First-principles data

Crystal & Space group & System & Method & Result & experimental value \\
\hline
SrCaTi2O6 & Imm2 & - & rSCAN & calculated minimum direct energy gap 2.703 eV & - \\
CdHg4Te5 & Imm2 & - & r2SCAN0 & calculated minimum direct energy gap 0.894 eV & Hg0.8Cd0.2Te (alloy, F-43m): band gap 0.16 eV (298 K, optical absorption) \\
half-Heusler TiPtGe & - & uniaxial strain ε = -0.75% along [110] & evGW@r2SCAN & calculated minimum direct energy gap 2.353 eV & - \\
K2Pb2S3 & C2/m & - & evGW@r2SCAN & calculated minimum direct energy gap 2.522 eV & - \\
Mg2CdSe2Te & Cmc21 & -2% uniaxial strain along [100] & DFT-HSE06 & calculated minimum direct energy gap 2.715 eV & - \\
AgRhS2 & P-3m1 & - & DFT-r2SCAN & calculated minimum direct energy gap 0.656 eV & - \\
CdZn2Te3 & P3m1 & - & RS-DDH & calculated minimum direct energy gap 1.679 eV & - \\
alpha-silver gallate & - & uniaxially strained by -3% along [0001], zero transverse strain & B3LYP & calculated minimum direct energy gap 4.230 eV & unstrained AgGaO2 (β, Pna21): band gap 2.1 eV \\
Ca2OTe & P4/nmm & - & DFT-HSE06 & calculated minimum direct energy gap 2.797 eV & - \\
Ge9Si & R3m & - & DFT-HSE06 & calculated minimum direct energy gap 0.861 eV; mh* (harmonic average over directions) 0.090 m₀ & - \\
Hf2ZrSSe5 & Cm & - & mTASK & calculated minimum direct energy gap 2.199 eV & - \\
Li2MgZnH6 & R3 & - & r2SCANh & calculated minimum direct energy gap 3.826 eV & - \\
lithium tetrathioantimonate (Li3SbS4) & P-43m & - & optB88-vdW & calculated minimum direct energy gap 0.908 eV & - \\
Al6P5As & C222 & +2.4% uniaxial strain along [010] & DFT-r2SCAN & calculated minimum direct energy gap 1.775 eV & - \\
Na2YBiSe4 & P2/m & - & DFT (LDA) & calculated minimum direct energy gap 1.690 eV & - \\
Cu4ZrS4 & I-42m & +1.6% biaxial strain in the (110) plane & HISS & calculated minimum direct energy gap 3.322 eV & - \\
In4GaP2As3 & R3m & - & DFT-HSE06 & calculated minimum direct energy gap 0.632 eV; mh* (harmonic average over directions) 0.112 m₀ & - \\
MgZn3O4 & P-4m2 & +1% biaxial strain parallel to (001) & DFT-PBEsol & calculated minimum direct energy gap 1.127 eV & MgZn3O4 (alloy, P63mc): band gap 3.83 eV (film, optical absorption) \\
Be3ZnS3Se & P3m1 & - & DFT-HSE06 & calculated minimum direct energy gap 4.577 eV & - \\
AlAsO4 & P3121 & +0.75% biaxial strain in the (0001) plane & DD-RSH-CAM & calculated minimum direct energy gap 9.492 eV & - \\
K2BaSnI6 & R3 & uniaxial strain ε = +1.6% along [11-20] & DFT-HSE06 & calculated minimum direct energy gap 3.656 eV; strain energy Es 0.412 meV per atom; uniaxial stress σ (positive in tension) 0.169 GPa & - \\
K2NaNbO8 & I-42m & - & DD-RSH-CAM & calculated minimum direct energy gap 7.650 eV & - \\
h-boron nitride & - & uniaxial strain ε = +2.4% along [1-100] & GW (G0W0 from HSE06) & calculated minimum direct energy gap 6.756 eV & BN (hexagonal (h-BN), P63/mmc): smallest direct gap 6.45 eV (film, doped, 300 K, photocurrent excitation spectroscopy) \\
Ca2Bi2O7 & P-1 & - & SOGGA11-X & calculated minimum direct energy gap 4.409 eV & - \\
LiSnN & P63mc & - & DD-r2SCANH & calculated minimum direct energy gap 2.576 eV & - \\
RbAgTiF6 & P312 & - & DD-RSH-CAM & calculated minimum direct energy gap 9.126 eV & - \\
Sr2SbSnP & P21/m & - & rMS-RPBEl & calculated minimum direct energy gap 0.798 eV & - \\
Sc2InAlN4 & P3m1 & cell parameters taken from Sc2GaAlN4 & DFT-HSE06 & calculated minimum direct energy gap 3.176 eV & - \\
MgIn2Se4 & I-42m & - & DFT (LDA) & calculated minimum direct energy gap 0.883 eV & - \\
SnGeSe4 & C2/m & -1.5% biaxial strain parallel to (100) & N12-SX & calculated minimum direct energy gap 0.974 eV & - \\
SrMg2Ti2O7 & Imm2 & under 12 GPa & DD-r2SCANH+SOC & calculated minimum direct energy gap 4.845 eV & - \\
GaAl2Sb3 & P3m1 & under 4 GPa & DFT-HSE06 & calculated minimum direct energy gap 1.503 eV & - \\